How well do first-principles methods describe β-RbCuC2?

Lattice constant c
- calculated, HSE06: 4.96 Å
- calculated, r2SCAN: 4.905 Å
- expt.: 4.925 Å (X-ray powder diffraction)

Lattice constant a
- calculated, r2SCAN: 4.503 Å
- calculated, HSE06: 4.568 Å
- expt.: 4.431 Å (10 K, time-of-flight neutron powder diffraction)
- expt.: 4.461 Å (diffraction)
- expt.: 4.465 Å (X-ray powder diffraction)

Volume
- calculated, PET-MAD-S 1.6 (machine-learned potential): 24.85 Å³/atom
- calculated, rSCAN: 24.89 Å³/atom
- calculated, LDA: 22.98 Å³/atom
- calculated, r²SCAN+D3(BJ): 24.38 Å³/atom
- calculated, PBEsol+D3: 23.92 Å³/atom
- calculated, LDA+SOC: 22.91 Å³/atom
- calculated, SG4: 24.77 Å³/atom
- calculated, HSE06: 25.87 Å³/atom
- calculated, PBEsol: 24.39 Å³/atom
- calculated, r2SCAN: 24.87 Å³/atom
- calculated, PET-MAD-S 1.6+D3(BJ) (machine-learned potential): 24.32 Å³/atom
- calculated, SCAN: 24.55 Å³/atom
- calculated, r²SCAN+rVV10: 24.23 Å³/atom
- calculated, PET-OMat-S (machine-learned potential): 25.62 Å³/atom
- expt.: 24.47 Å³/atom (diffraction)